First-principles data

1. KLi₂FeO₃ (Cmcm): PBE+U average volume per atom 12.5 Å3/atom
2. Ta3SbN4O4 (Cm): CHGNet 0.3.0 (machine-learned potential) average volume per atom 13.9 Å3/atom
3. KFeF3 (Pm-3m): DFT-PBE (remark: not the ground state) average volume per atom 14.4 Å3/atom; vs experiment: volume 13.98 Å³/atom (diffraction)
4. rock-salt KBr (Fm3̄m): WC average volume per atom 35.6 Å3/atom; vs experiment: volume 35.69 Å³/atom (diffraction)
5. V₃Fe₃Co₂ (P4̄m2), biaxially strained by +0.5% in the (001) plane: DFT (LDA) average volume per atom 11.0 Å3/atom
6. Hf₃ZrCN₃ (Amm2): DFT-PBE average volume per atom 12.1 Å3/atom
7. Au₃Ag₃Sn₂ (Pmm2), under uniaxial strain of +1.6% in the [010] direction: PET-OMAD-S (machine-learned potential) average volume per atom 18.8 Å3/atom
8. In₄TeSe₂S (P3m1): SevenNet-l3i5+D3(BJ) (machine-learned potential) average volume per atom 30.4 Å3/atom
9. LaFeNi₄ (P6̄m2): CHGNet 0.3.0 (machine-learned potential) average volume per atom 14.5 Å3/atom
10. Ga₂TiO₅ (C2/c), under uniaxial strain of +1.6% in the [010] direction: PET-MAD-S 1.6 (machine-learned potential) average volume per atom 10.2 Å3/atom
11. Pb₄SeS₃ (Pm3̄m): DFT-PBEsol average volume per atom 26.5 Å3/atom
12. SnSiO4 (C2/m): DFT-PBEsol average volume per atom 19.2 Å3/atom